DFT results

PdLaTe (space group P-6m2, #187) | r2SCAN meta-GGA | lowest optical phonon at the zone centre (negative if imaginary) 22.00 cm⁻¹
Bi2Ca2Ba (space group P-3m1, #164) | PET-MAD-S 1.6+D3(BJ) (machine-learned potential) | lowest optical phonon at the zone centre (negative if imaginary) 58.08 cm⁻¹
AuCo4Lu (space group F-43m, #216) | DFT (PBEsol) | spin polarisation near the Fermi level -81.26 % | shear modulus (Hill average) 72.15 GPa | Young's modulus (Hill average) 190.9 GPa | elastic constant C11 267.2 GPa | elastic constant C12 136.3 GPa | elastic constant C44 76.99 GPa
Ga3RuCaLi (space group R3m, #160), biaxially strained by +1.5% in the (0001) plane, cell otherwise fixed | HSE06 hybrid DFT | density of states within about 0.2 eV of the Fermi level 0.474 states/eV per atom | energy relative to the unstrained cell 4.304 meV/atom | mean in-plane stress, positive in tension 2.488 GPa
Heusler SnNi2V | RPA@PBEsol (remark: doubtful: it includes the strain energy of another functional's geometry) | formation energy -0.21 eV/atom
ordered MoSSe0.5Te0.5 (space group Cm, #8), (100) biaxial strain, ε = -2% | r²SCAN+D3(BJ) (remark: without LO-TO splitting) | highest zone-center phonon frequency 440 cm-1
Li4Ba3SrP4 (space group C2/m) | DFT-LDA (remark: doubtful) | mean electron effective mass 0.40 m_e
TiNiGe (space group Pnma), +2% uniaxial strain along [010] | r2SCAN meta-GGA (remark: without LO-TO splitting) | highest zone-center phonon frequency 306 cm-1
Bi2AsSe2 (space group C2/m, #12) | TM | formation energy -0.28 eV/atom
AgRuMgSi (space group F-43m, #216) | DFT (PBEsol) | density of states within about 0.2 eV of the Fermi level 0.490 states/eV per atom | mean Fermi velocity 6.035 10⁵ m/s | shear modulus (Hill average) 27.38 GPa | Young's modulus (Hill average) 77.47 GPa | elastic constant C11 167.8 GPa | elastic constant C12 142.8 GPa
VAl (space group Pmma) | rSCAN | density of states within about 0.2 eV of the Fermi level 0.831 states/eV per atom | mean Fermi velocity 2.469 10⁵ m/s
GaZn2AuSr (space group Imm2, #44) | r2SCAN meta-GGA | volume 20.7 Å³/atom
Mg4ZnCd3Ga4 (space group P-43m) | HSE06 hybrid DFT | density of states within about 0.4 eV of the Fermi level 0.316 states/eV per atom
AgCu2Sr3As3 (space group R32, #155) | DFT (PBEsol) | density of states within about 0.4 eV of the Fermi level 0.235 states/eV per atom | shear modulus (Hill average) 37.73 GPa | Young's modulus (Hill average) 94.15 GPa | highest zone-centre vibration of the computed cell 227.5 cm⁻¹ | energy of mixing from SrCuAs and SrAgAs in the P-6m2 structure 0.646 meV/atom | Poisson's ratio (Hill average) 0.248
magnesium cyanamide (space group R-3m, #166), uniaxially strained by +1% along [0001] | HSE06 hybrid DFT | calculated smallest direct gap 5.947 eV | energy relative to the unstrained cell 1.166 meV/atom | uniaxial stress, positive in tension 3.630 GPa
ScCeSi (space group I4/mmm, #139), (001) biaxial strain, ε = -1% | DFT (PBEsol) | density of states within about 0.2 eV of the Fermi level 3.030 states/eV per atom | spin polarisation near the Fermi level 47.81 % | largest spin moment on one atom 0.634 μB | energy relative to the unstrained cell 1.543 meV/atom | mean in-plane stress, positive in tension -1.250 GPa; vs experiment: unstrained ScCeSi (P-1): ordered moment = 1.51 μB (for Ce, 1.5 K, neutron powder diffraction)
Cs2ZnF5 (space group P4/mmm), -2% biaxial strain in the (001) plane | r²SCAN+SOC (remark: doubtful: the average over energy may be far from the value at the Fermi level itself, and can even change the other way) | density of states within about 0.2 eV of the Fermi level 0.852 states/eV per atom
ZrMgNa2Te4 (space group P2/m, #10) | r2SCAN meta-GGA | hole mass (harmonic mean over directions) 0.331 m_e
SrSiAsP (space group I212121) | PET-OMat-S (machine-learned potential) | formation energy -0.64 eV/atom
baddeleyite-type hafnium oxide, (010) biaxial strain, ε = +2% | r2SCAN meta-GGA (remark: without LO-TO splitting) | highest zone-center phonon frequency 772 cm-1; vs experiment: unstrained HfO2 (monoclinic, P21/c): highest zone-centre phonon = 774 cm⁻¹ (highest Raman-active mode, Raman spectroscopy)
ZnTi6Si (space group P-6m2, #187) | DFT (PBEsol) | volume 15.3 Å³/atom
NbNi2Al (space group P63/mmc) | r2SCAN meta-GGA | formation energy -0.47 eV/atom
calcium telluride (space group P63/mmc, #194), uniaxial [1-100] strain of +1.5%, laterally clamped | HSE06 hybrid DFT | calculated band gap 2.47 eV; vs experiment: unstrained CaTe (Fm-3m): optical gap = 4.1 eV
CoMnO3 (space group R3), on the lattice of CoNbO3 | DFT (PBEsol) | calculated band gap 0.00 eV